We ran PET-OMat-S (machine-learned potential) on Co<sub>i</sub> (q = 0) in NiCo<sub>3</sub>Si<sub>8</sub> in Cmmm (24-atom supercell, referenced to the pure elements) and found that its formation energy is -0.55 eV.
When ZrNbO<sub>4</sub> in P-4m2 is calculated with DFT (PBE) (remark: doubtful), the DOS near E<sub>F</sub> (about ±0.4 eV) is 0.500 states/eV per atom.
In the lab, the (110) surface of LaB6 (Pm-3m) shows a work function of 2.5 eV (single crystal, (110) face, 298 K, clean, photoelectron spectroscopy). We ran DFT (PBE) on the (110) face of lanthanum hexaboride in Pm-3m (14.7-Å-thick slab) and found that its work function Φ is 4.92 eV.
When ordered Cd<sub>0.5</sub>Hg<sub>0.5</sub>S<sub>0.5</sub>Se<sub>0.5</sub> in P3m1 is calculated with MACE-MPA-0 (machine-learned potential), the polycrystalline shear modulus in the Voigt-Reuss-Hill approximation is 12.83 GPa, the Young's modulus (Voigt–Reuss–Hill average) is 35.02 GPa, the elastic stiffness constant C<sub>11</sub> is 60.04 GPa, the elastic stiffness constant C<sub>12</sub> is 37.16 GPa, the elastic stiffness constant C<sub>13</sub> is 29.89 GPa and the elastic stiffness constant C<sub>33</sub> is 73.61 GPa.
When the (001) surface of MoCo2B4 in Immm (6.2 Å film) is calculated with DFT-LDA, the work function Φ is 5.41 eV.
When W<sub>2</sub>MoN<sub>3</sub> in R32 is calculated with DFT (r2SCAN), the lattice parameter along the a axis is 4.958 angstrom and the unit-cell parameter c is 8.629 angstrom.
When V<sub>Si</sub> (q = 0) in willemite-II silicon nitride (silicon-rich, 28 atoms/cell) is calculated with DFT (PBEsol), the formation energy is 10.74 eV.
We ran DFT-LDA on Bi<sub>W</sub> (site 2 of 2) in VW<sub>3</sub>S<sub>8</sub> in P-6m2 (16.7% Bi-doped) and found that its DOS near E<sub>F</sub> (about ±0.4 eV) is 0.299 states/eV per atom, its total magnetization of the cell is 0.002 μ_B and its maximum spin magnetic moment on a single atom is 0.012 μ_B.
We ran DFT (PBEsol) on Nb<sub>W</sub> (site 1 of 2) in TiWO<sub>4</sub> in Cm (25% Nb-doped) and found that its lattice parameter along the a axis is 12.27 angstrom, its length of lattice vector b is 3.865 angstrom, its unit-cell parameter c is 6.550 angstrom, its mean dopant–neighbour distance over the 6 closest atoms is 2.032 angstrom and its volumetric strain based on volume per atom is 1.813 %.
We ran DFT (PBEsol) on Si<sub>Ga</sub> (next to 1 As, 3 In and 3 Li) in Ga<sub>2</sub>InLi<sub>2</sub>As in P3m1 (1/12 substitution) and found that its DOS near E<sub>F</sub> (about ±0.4 eV) is 0.272 states/eV per atom.
We ran DFT (r2SCAN) on a neutral Ga vacancy in GaIn3Sb4 in Amm2 (32-atom cell, from the pure elements) (remark: doubtful: it includes the strain energy of another functional's geometry) and found that its formation energy is 2.39 eV.
We ran PBE+D3 on the (010) face of ordered Ga<sub>0.5</sub>Al<sub>0.5</sub>N in Cm (4.7-Å-thick slab) and found that its electron affinity χ is 3.76 eV.
We ran DFT-LDA on the (100) surface of In3GaTe4 in I-42m (8.2 Å film) and found that its surface energy per unit area is 0.27 J m-2.
When the (010) face of MnP-type palladium monogermanide (3.6-Å-thick slab) is calculated with DFT-LDA (remark: doubtful: it includes the strain energy of another functional's geometry), the surface energy per unit area is 1.26 J m-2.
In experiments on BeCl2 (Ibam), the volume is 22.58 Å³/atom (diffraction). We ran MACE-MPA-0+D3(BJ) (machine-learned potential) on BeCl2 in P-3m1 and found that its volume is 18.3 Å3/atom.
We ran SevenNet-l3i5 (machine-learned potential) on the (010) surface of W2GeSi3 in Amm2 (9.2 Å film) and found that its surface energy per unit area is 1.62 J m-2.
We ran DFT (PBEsol) on the (11-20) surface of ScBC in P63/mmc (7.3 Å film) and found that its DOS near E<sub>F</sub> (about ±0.2 eV) is 0.438 states/eV per atom.
When Cr4AlCuS8 (orthorhombic distorted breathing pyrochlore, Imm2) is measured, the ordered moment is 2.2 μB (for Cr, 2 K, powder neutron diffraction). We ran DFT (r2SCAN) on Cr<sub>4</sub>AlCuS<sub>8</sub> in I-4m2 and found that its maximum spin magnetic moment on a single atom is 2.761 μ_B.
When a two-dimensional crystal of Janus SnSSe in P3m1 (2L) is calculated with SCAN (remark: doubtful), the E<sub>vac</sub> − E<sub>VBM</sub> is 6.67 eV.
We ran DFT (PBEsol) on ordered GeS<sub>0.2</sub>Te<sub>0.8</sub> in Cm and found that its Θ<sub>D</sub> (elastic) is 258.6 K.
We ran DFT (PBEsol) on the (110) surface of TiTaNb2C4 in P4mm (8.8 Å film) and found that its DOS near E<sub>F</sub> (about ±0.2 eV) is 0.281 states/eV per atom.
When Pb3CSe in P3m1 is calculated with rVV10 (remark: doubtful: it includes the strain energy of another functional's geometry), the E<sub>f</sub> is 0.48 eV per atom.
We ran DFT (PBE) on the (100) face of Ni<sub>2</sub>YSi<sub>2</sub> in I4/mmm (7.8-Å-thick slab) and found that its work function Φ is 4.25 eV.
We ran DFT (PBEsol) on WHfO<sub>4</sub> in F222 and found that its volume is 12.3 Å3/atom.